First-principles data

With HSEsol, we obtain for Cs2CuInCl6 (space group I4/mmm, #139) a net magnetization of 0.00 μ_B/atom. Calculations on MgCr2Si2 (space group I4/mmm) (double counting: fixed, bands: pbesol, kelvin: 600) with PBEsol+DMFT at 600 K with a fixed double counting, paramagnetic yield an energy gap from paramagnetic DMFT of 0.0 eV, a DMFT mass renormalization of 3.53, a DMFT Sommerfeld coefficient C_el/T per formula unit of 68.1 mJ/(mol K²), a long-time local moment from DMFT of 1.74 μB and an instantaneous local moment (DFT+DMFT) of 2.63 μB. With r2SCAN+rVV10, we obtain for Nb2S5 (space group P21/m, #11) an E_form of -0.98 eV atom⁻¹. With r2SCAN+U, we obtain for Ni2MoO5 (space group P-1, #2) a net magnetization of 0.00 μ_B/atom. Calculations on TiPtGa (space group P63/mmc) with r2SCAN yield an E_form of -0.89 eV atom⁻¹. Calculations on InMoO (space group P-3, #147) with r2SCAN yield a density ρ of 7.57 g/cm3, an E_compound − E_competing phases of 69 meV atom⁻¹, a cohesive energy (E_coh) of 4.63 eV atom⁻¹ and a N(E_F) of 0.31 per eV per atom. With r2SCAN+U, we obtain for O3-LiVO2 a mean atomic volume of 8.9 Å³ per atom. Calculations on Mn4Ir3Ge (space group Pmmm) with r2SCAN yield a density ρ of 12.94 g/cm3, an E_compound − E_competing phases of 96 meV atom⁻¹, a cohesive energy (E_coh) of 5.10 eV atom⁻¹ and a N(E_F) of 0.40 per eV per atom. With r2SCAN, we obtain for Mg3GaN3 (space group P2/m, #10) a density ρ of 3.61 g/cm3, an E_compound − E_competing phases of 15 meV atom⁻¹ and a cohesive energy (E_coh) of 4.02 eV atom⁻¹. Calculations on rock salt YN (space group Fm-3m, #225) (NSP calculation) with r2SCAN yield a mean atomic volume of 14.7 Å³ per atom. In the lab, YN (Fm-3m) shows a volume of 14.50 Å³/atom (diffraction). Calculations on B14Se5 (space group P21/m, #11) with r2SCAN+rVV10 yield a density ρ of 3.71 g/cm3, an E_compound − E_competing phases of 8 meV atom⁻¹ and a cohesive energy (E_coh) of 5.53 eV atom⁻¹. Calculations on Zn (space group P6/mmm, #191) with r2SCAN+rVV10 yield an E_form of 0.14 eV atom⁻¹. Calculations on Mg2Al4ZrSiN8 (space group Pm) with HSE06 yield a calculated energy band gap of 3.05 eV. Calculations on Mo3Ge2 (space group I4/mmm, #139) with r2SCAN yield a density ρ of 9.41 g/cm3, an E_compound − E_competing phases of 121 meV atom⁻¹, a cohesive energy (E_coh) of 4.96 eV atom⁻¹ and a N(E_F) of 0.44 per eV per atom. With G0W0@r2SCAN (with r2SCAN's spin-orbit coupling added), we obtain for Li2CdSnTe4 (space group Pmn21, #31) a calculated lowest direct G₀W₀ quasiparticle gap including SOC of 1.95 eV and a calculated E_g,dir − E_g (G0W0+SOC) of 0.00 eV. With r2SCAN+rVV10, we obtain for MgTe (space group F-43m, #216) a density ρ of 3.78 g/cm3 and a cohesive energy (E_coh) of 3.19 eV atom⁻¹. Experimentally, MgTe (hexagonal, P63mc) has a density of 3.86 g/cm³. Experimentally, MgTe (phase not stated) has a cohesive energy of 2.86 eV per atom (heats of formation).